| formula | space group | system | method | remark | result | experimental value |
|---|---|---|---|---|---|---|
| Cu2SeSO8 | Amm2 | -1% biaxial strain in the (001) plane | DFT (PBEsol) | - | a 6.415 angstrom; lattice constant b 5.330 angstrom; lattice constant c 7.940 angstrom; ρ_calc 4.478 g/cm3; avg. NN distance r_NN 1.638 angstrom; shortest Se–neighbor distance in the first coordination shell 1.656 angstrom | - |
| ordered Sc₀.₂₅Ga₀.₅Al₀.₂₅N | Pm, no. 6 | - | DFT (PBE) | - | a 5.251 angstrom; lattice constant b 3.268 angstrom; lattice constant c 5.677 angstrom; ρ_calc 4.558 g/cm3; avg. NN distance r_NN 1.948 angstrom; lattice parameter β (conventional cell) 90.39 degrees | - |
| Tb₃Mn₈In₄ intermetallic | P6₃mc, no. 186 | - | DFT (PBE) | - | a 9.243 angstrom; lattice constant c 7.743 angstrom | - |
| ordered In₀.₅Ga₀.₅S₀.₅Se₀.₅ | R3m, no. 160 | -1.6% biaxial strain in the (0001) plane | PBE+D3(BJ) | - | a 3.759 angstrom; lattice constant c 24.24 angstrom; ρ_calc 4.966 g/cm3; avg. NN distance r_NN 2.491 angstrom; shortest S–neighbor distance in the first coordination shell 2.511 angstrom; distance from S to its farthest first-shell neighbor 2.511 angstrom | - |
| magnesium chromium oxide (MgCrO₄) | Cmcm, no. 63 | +2% uniaxial strain along [001] | DFT (PBEsol) | - | a 5.450 angstrom; lattice constant b 8.310 angstrom; lattice constant c 6.488 angstrom; ρ_calc 3.171 g/cm3; avg. NN distance r_NN 1.712 angstrom; shortest Mg–neighbor distance in the first coordination shell 2.061 angstrom | MgCrO4 (Cmcm): a = 5.497, b = 8.368, c = 6.147 Å (diffraction, on the paper's own axes) |
| ruthenium palladium nickel germanide (RuPdNi₂Ge₄) | Pm, no. 6 | - | DFT (PBE) | - | a 5.734 angstrom; lattice constant b 3.281 angstrom; lattice constant c 6.306 angstrom; ρ_calc 8.613 g/cm3; avg. NN distance r_NN 2.430 angstrom; lattice parameter β (conventional cell) 90.23 degrees | - |
| MnGa4 | Im-3m | - | DFT (PBEsol) | - | a 5.518 angstrom; ρ_calc 6.597 g/cm3; avg. NN distance r_NN 2.390 angstrom; shortest Mn–neighbor distance in the first coordination shell 2.390 angstrom; distance from Mn to its farthest first-shell neighbor 2.390 angstrom | a = 5.596 Å (cubic PtHg4 type, 300 K, powder X-ray diffraction) |
| PbCdSSe | P6₃mc, no. 186 | -0.75% uniaxial strain along [0001] | DFT (PBE) | - | a 4.191 angstrom; lattice constant c 15.54 angstrom; ρ_calc 6.050 g/cm3; avg. NN distance r_NN 2.691 angstrom; shortest Cd–neighbor distance in the first coordination shell 2.588 angstrom; distance from Cd to its farthest first-shell neighbor 2.710 angstrom | - |
| TiMoCN | R3m, no. 160 | - | DFT (r2SCAN) | - | a 3.035 angstrom; lattice constant c 15.09 angstrom; ρ_calc 7.025 g/cm3; avg. NN distance r_NN 2.124 angstrom | - |
| BiSbSTe2 | R3m | - | PBE+D3(BJ) | - | a 4.196 angstrom; lattice constant c 28.93 angstrom; ρ_calc 6.979 g/cm3; avg. NN distance r_NN 2.927 angstrom; shortest Bi–neighbor distance in the first coordination shell 3.026 angstrom; distance from Bi to its farthest first-shell neighbor 3.278 angstrom | - |
| Al₃SbAs₂ | P3m1, no. 156 | - | DFT (PBE) | - | a 4.171 angstrom; lattice constant c 10.23 angstrom; ρ_calc 3.797 g/cm3; avg. NN distance r_NN 2.515 angstrom; shortest As–neighbor distance in the first coordination shell 2.483 angstrom; distance from As to its farthest first-shell neighbor 2.530 angstrom | - |
| tin zinc selenide (Sn₄ZnSe₅) | I4/mmm, no. 139 | - | DFT (r2SCAN) | - | a 4.240 angstrom; lattice constant c 29.87 angstrom; ρ_calc 5.783 g/cm3; avg. NN distance r_NN 2.659 angstrom; shortest Se–neighbor distance in the first coordination shell 2.463 angstrom; distance from Se to its farthest first-shell neighbor 3.415 angstrom | - |
| AlVAs₂I₂ | Cm, no. 8 | - | PBE+D3(BJ) | - | a 15.08 angstrom; lattice constant b 3.692 angstrom; lattice constant c 6.028 angstrom; ρ_calc 5.126 g/cm3; avg. NN distance r_NN 2.559 angstrom; lattice parameter β (conventional cell) 111.6 degrees | - |
| FeCo₅Pd₂ intermetallic | P3m1, no. 156 | - | DFT (LDA) | - | a 2.537 angstrom; lattice constant c 16.26 angstrom; ρ_calc 10.32 g/cm3; avg. NN distance r_NN 2.435 angstrom | - |
| ordered MnS₀.₅Se₀.₅ | P3m1, no. 156 | - | DFT (PBEsol) | not the ground state | a 4.025 angstrom; lattice constant c 6.532 angstrom; ρ_calc 4.002 g/cm3; avg. NN distance r_NN 2.426 angstrom | - |
| magnesium zinc oxide (MgZn₂O₃) | P3m1, no. 156 | -0.75% biaxial strain in the (0001) plane | DFT (PBE) | - | a 3.246 angstrom; lattice constant c 8.019 angstrom; ρ_calc 4.607 g/cm3; avg. NN distance r_NN 1.990 angstrom; shortest O–neighbor distance in the first coordination shell 1.977 angstrom; distance from O to its farthest first-shell neighbor 2.003 angstrom | - |
| NbMoN2 | P-3m1 | - | DFT (PBE) | - | a 2.896 angstrom; lattice constant c 5.767 angstrom; ρ_calc 8.599 g/cm3; avg. NN distance r_NN 2.199 angstrom; shortest Nb–neighbor distance in the first coordination shell 2.225 angstrom; distance from Nb to its farthest first-shell neighbor 2.225 angstrom | - |
| gold vanadium oxide (AuVO₂) | Ama2, no. 40 | - | PBE+U | - | a 24.80 angstrom; lattice constant b 5.351 angstrom; lattice constant c 3.133 angstrom | - |
| MoAl₅ intermetallic | P6₃22, no. 182 | - | DFT (PBE) | - | a 4.912 angstrom; lattice constant c 8.886 angstrom; ρ_calc 4.129 g/cm3; avg. NN distance r_NN 2.756 angstrom | a = 4.912, c = 8.86 Å (diffraction); MoAl5 (phase not stated): density = 3.981 g/cm³ (X-ray) |
| LaBiIn2O6 | P-3m1 | -2.4% biaxial strain in the (0001) plane | DFT (PBEsol) | - | a 3.680 angstrom; lattice constant c 12.80 angstrom; ρ_calc 7.449 g/cm3; avg. NN distance r_NN 2.168 angstrom; shortest In–neighbor distance in the first coordination shell 2.107 angstrom; distance from In to its farthest first-shell neighbor 2.125 angstrom | - |
| Mo₄GaSe₄S₄ | Cm, no. 8 | -0.75% uniaxial strain along [001] | DFT (PBEsol) | - | a 11.93 angstrom; lattice constant b 7.031 angstrom; lattice constant c 6.876 angstrom; ρ_calc 6.234 g/cm3; avg. NN distance r_NN 2.365 angstrom; shortest Mo–neighbor distance in the first coordination shell 2.323 angstrom | - |
| CSi9 | I-4 | - | DFT (r2SCAN) | - | a 8.221 angstrom; lattice constant c 5.223 angstrom; ρ_calc 2.491 g/cm3; avg. NN distance r_NN 2.134 angstrom; shortest Si–neighbor distance in the first coordination shell 1.942 angstrom; distance from Si to its farthest first-shell neighbor 2.361 angstrom | - |
| θ-Al₂O₃ | - | -1.6% uniaxial strain along [010] | DFT (LDA) | - | a 11.79 angstrom; lattice constant b 2.853 angstrom; lattice constant c 5.599 angstrom; ρ_calc 3.706 g/cm3; avg. NN distance r_NN 1.777 angstrom; shortest O–neighbor distance in the first coordination shell 1.745 angstrom | Al2O3 (C2/m): a = 11.854, b = 2.904, c = 5.622 Å (neutron powder diffraction, on the paper's own axes); unstrained Al2O3 (θ, C2/m): density = 3.69 g/cm³ |
| strontium tin silicide (SrSn₂Si₂) | P3̄m1, no. 164 | +2.25% uniaxial strain along [0001] | DFT (PBE) | - | a 4.736 angstrom; lattice constant c 7.141 angstrom; ρ_calc 4.564 g/cm3; avg. NN distance r_NN 2.852 angstrom; shortest Sn–neighbor distance in the first coordination shell 2.734 angstrom; distance from Sn to its farthest first-shell neighbor 2.805 angstrom | - |
| ordered W₀.₂₅Mo₀.₇₅Te₂ | Imm2, no. 44 | - | rev-vdW-DF2 | - | a 3.535 angstrom; lattice constant b 28.14 angstrom; lattice constant c 6.123 angstrom; ρ_calc 8.138 g/cm3; avg. NN distance r_NN 2.732 angstrom; shortest Mo–neighbor distance in the first coordination shell 2.731 angstrom | - |
| α-WO₃ | P4/nmm, no. 129 | +1% uniaxial strain along [110] | DFT (PBEsol) | - | a 5.367 angstrom; lattice constant c 3.897 angstrom; ρ_calc 6.861 g/cm3; avg. NN distance r_NN 1.843 angstrom; shortest W–neighbor distance in the first coordination shell 1.777 angstrom; distance from W to its farthest first-shell neighbor 2.120 angstrom | unstrained WO3 (P21/c): density = 7.16 g/cm³ (specific gravity); unstrained WO3 (P4/nmm): a = 5.303, c = 3.935 Å (diffraction) |
| Ba3Mo2O7 | I4/mmm | -3% biaxial strain in the (110) plane | DFT (PBEsol) | - | a 4.011 angstrom; lattice constant c 20.61 angstrom; ρ_calc 7.180 g/cm3; avg. NN distance r_NN 2.142 angstrom; shortest Mo–neighbor distance in the first coordination shell 1.946 angstrom; distance from Mo to its farthest first-shell neighbor 2.006 angstrom | - |
| NbWSe4 | P-6m2 | -3% uniaxial strain along [1-100] | r2SCAN+rVV10 | - | a 3.313 angstrom; lattice constant c 13.05 angstrom; ρ_calc 7.782 g/cm3; avg. NN distance r_NN 2.541 angstrom; shortest Se–neighbor distance in the first coordination shell 2.521 angstrom; distance from Se to its farthest first-shell neighbor 2.583 angstrom | - |
| In₅Sn intermetallic | R32, no. 155 | +2% biaxial strain in the (0001) plane | DFT (PBEsol) | - | a 5.919 angstrom; lattice constant c 15.59 angstrom; ρ_calc 7.294 g/cm3; avg. NN distance r_NN 3.258 angstrom; shortest In–neighbor distance in the first coordination shell 3.257 angstrom; distance from In to its farthest first-shell neighbor 3.422 angstrom | - |
| europium yttrium rhodium germanide (Eu₂Y₂Rh₉Ge₅) | R3̄m, no. 166 | - | PBE+U | - | a 5.655 angstrom; lattice constant c 34.59 angstrom | - |
| manganese iron oxide (Mn₂Fe₃O₈) | Cmce, no. 64 | - | PBE+U | - | a 5.929 angstrom; lattice constant b 11.73 angstrom; lattice constant c 8.697 angstrom | - |
| In₂GeSiO₇ | Cm, no. 8 | +0.8% biaxial strain in the (001) plane | DFT (PBEsol) | - | a 6.653 angstrom; lattice constant b 8.840 angstrom; lattice constant c 4.816 angstrom; ρ_calc 5.311 g/cm3; avg. NN distance r_NN 1.765 angstrom; shortest O–neighbor distance in the first coordination shell 1.616 angstrom | - |